r²SCAN run on InGaB2As3Sb (P1, triclinic) finished: mean atomic volume = 20.3 Å3/atom
PET-MAD-S 1.6 (machine-learned potential) run on Ra2PdO3 (Immm, orthorhombic) finished: mean atomic volume = 18.6 Å3/atom
PET-MAD-S 1.6 (machine-learned potential) run on scheelite LiLuF4 finished: mean atomic volume = 11.4 Å3/atom
r²SCAN run on La2TiZnBi2O2 (P-4m2, tetragonal) finished: mean atomic volume = 22.4 Å3/atom
GGA-PBEsol run on La4Cu2O (I4/mmm, tetragonal) finished: mean atomic volume = 24.5 Å3/atom
r²SCAN run on Y2Cu2In (C2/m, monoclinic) finished: mean atomic volume = 21.4 Å3/atom
GGA-PBEsol run on Mn2Ru5RhGa4 (Cm, monoclinic) (remark: not the ground state) finished: mean atomic volume = 13.1 Å3/atom
r²SCAN run on Y4Hf2As3P3 (Cm, monoclinic) finished: mean atomic volume = 21.8 Å3/atom
PET-MAD-S 1.6+D3(BJ) (machine-learned potential) run on La3YCu4S4Te4 (P1) finished: mean atomic volume = 22.8 Å3/atom
GGA-PBEsol run on Ti3Al2 (C2/m, monoclinic) finished: mean atomic volume = 16.1 Å3/atom
r²SCAN run on C40 VSi2 (P6422, hexagonal) finished: mean atomic volume = 12.5 Å3/atom; vs measured: volume = 12.82 Å³/atom (diffraction)
MACE-MPA-0 (machine-learned potential) run on Ti3Ru3IrPt2Sn3 (Imm2, orthorhombic) finished: mean atomic volume = 15.9 Å3/atom
GGA-PBEsol run on CoPt4Cu7 (P2/m) finished: mean atomic volume = 12.7 Å3/atom
GGA-PBEsol run on Ni2CuAgSn2 (Amm2, orthorhombic) finished: mean atomic volume = 17.0 Å3/atom
MACE-MPA-0 (machine-learned potential) run on La2PdRh (Pm, monoclinic) finished: mean atomic volume = 24.9 Å3/atom
GGA-PBEsol run on Pb2HgSnSe4 (P2/m) finished: mean atomic volume = 26.3 Å3/atom
SevenNet-0 (machine-learned potential) run on Au3Cu (R-3m, rhombohedral) finished: mean atomic volume = 16.8 Å3/atom; vs measured: Au3Cu (Pm-3m): volume = 15.58 Å³/atom (diffraction)
EAM (force field) run on FePd3Cu (C2/m) finished: mean atomic volume = 13.7 Å3/atom
r2SCAN+rVV10 run on Ti2NbC2N (I4mm) finished: mean atomic volume = 10.3 Å3/atom
LAK run on tetragonal ZrO2 finished: mean atomic volume = 11.7 Å3/atom; vs measured: volume = 11.13 Å³/atom (diffraction)
EAM (force field) run on AgAl8 (I4/mmm, tetragonal) finished: mean atomic volume = 16.6 Å3/atom
r2SCAN+D4 run on Cu3Si (P63/mmc) finished: mean atomic volume = 11.5 Å3/atom
r²SCAN run on MgZn2Se2S (Cm, monoclinic) finished: mean atomic volume = 22.7 Å3/atom
r2SCAN+D3(BJ) run on Sn2SSe3 (Pmn21, orthorhombic) finished: mean atomic volume = 25.5 Å3/atom